With PBE, we obtain for HfTiN2 (space group P-6m2) a mean density of states in a window of roughly ±0.2 eV centred on E_F of 0.281 states/eV per atom and an average Fermi velocity of 4.024 10⁵ m/s.
Calculations on ZrNbN2 (space group P4/mmm) with WC yield an average volume per atom of 11.2 Å^3/atom.
With PBEsol, we obtain for ordered Ba0.5Ca0.5Hf0.5Zr0.5O3 (space group Pmmm, #47) an average volume per atom of 14.1 Å^3/atom.
With PBEsol, we obtain for EuFe2As2 (space group I4/mmm, #139) an average volume per atom of 16.0 Å^3/atom. In the lab, it shows a volume of 18.50 Å³/atom (diffraction).
With PBEsol, we obtain for VOTe (space group Pmn21, #31) a total magnetic moment per atom of 0.51 μB per atom.
With r²SCAN+rVV10, we obtain for a nanosheet of TaWSe4 a mean density of states in a window of roughly ±0.2 eV centred on E_F of 0.441 states/eV per atom.
Calculations on Cr3ReSi4 (space group R3, #146) with PBE (remark: doubtful) yield an average volume per atom of 12.6 Å^3/atom.
With MACE-MPA-0 (machine-learned potential), we obtain for Ge2Sb2Te5 (space group Cm, #8) an average volume per atom of 32.5 Å^3/atom.
Calculations on CuAu-ordered In0.5Ga0.5Sb (space group P-4m2, #115) with PET-OMat-S (machine-learned potential) yield an average volume per atom of 33.2 Å^3/atom.
Calculations on SnSi5 (space group P3m1, #156) with r2SCAN yield an average volume per atom of 22.4 Å^3/atom.
Calculations on Cd3STe2 (space group Cm) (at 2 GPa) with Stillinger-Weber (force field) yield an average volume per atom of 29.5 Å^3/atom.
Calculations on ScIn2GaO6 (space group R3, #146) with SevenNet-l3i5 (machine-learned potential) yield a ΔH_f of -2.09 eV atom⁻¹.
Calculations on GdBi (space group Fm-3m) (+0.8% biaxial strain in the (111) plane) with LDA yield an average Fermi velocity of 7.145 10⁵ m/s and a largest local magnetic moment (spin contribution) of 7.045 μB.
With LDA, we obtain for CaF2-type NiSi2 (+3% uniaxial strain along [001], other dimensions held) a calculated E_g of 0.00 eV.
Calculations on FePtPdNi (space group Pmmm, #47) (-1.2% biaxial strain in the (001) plane) with LDA (VWN) yield a mean density of states in a window of roughly ±0.2 eV centred on E_F of 0.925 states/eV per atom, an average Fermi velocity of 2.852 10⁵ m/s, a spin polarisation near the Fermi level of -58.43 % and a largest local magnetic moment (spin contribution) of 3.118 μB.
Calculations on rhodochrosite (MnCO3) (space group R-3c) (-1% biaxial strain in the (10-10) plane) with PBEsol yield a total magnetic moment per atom of 0.00 μB per atom.